Computed values

MgS (magnesium sulphide) in Pmmn, orthorhombic, Bi-for-Mg substitution (BiMg) (site 2 of 2), on 1 of 24 sublattice sites / r2SCAN+D4 (remark: doubtful: the result may have an error that comes from the set-up or the analysis) / largest atomic spin magnetic moment: 0.308 μ_B
NaMnBi in P4/nmm / DFT (PBEsol) / largest atomic spin magnetic moment: 3.846 μ_B; vs experiment: ordered moment 4.58 μB (PbFCl type, for Mn, extrapolated to 0 K)
sigma-nickel(II) pyrophosphate(010) in P21/c, monoclinic, film 4.9 angstroms in thickness / HISS (remark: not the ground state) / largest atomic spin magnetic moment: 1.779 μ_B
Cu3Nb2O8 in P-1, triclinic / HSE03 (remark: not the ground state) / largest atomic spin magnetic moment: 0.747 μ_B; vs experiment: ordered moment 0.89 μB (triclinic, polar helicoidal magnetic phase, powder, for Cu, 1.6 K)
Mo2VSe5Te in Cm, monoclinic, freestanding sheet, 1L nanosheet / BEEF-vdW / largest atomic spin magnetic moment: 0.709 μ_B
CuAuO2(10-10) in P63/mmc, hexagonal, film 12.9 angstroms in thickness / HISS / largest atomic spin magnetic moment: 1.066 μ_B
thortveitite-type manganese(II) pyroarsenate / HSE12 (remark: not the ground state) / largest atomic spin magnetic moment: 4.634 μ_B
weberite-type Gd3TaO7 in C2221, orthorhombic / DFT (r2SCAN) / largest atomic spin magnetic moment: 6.931 μ_B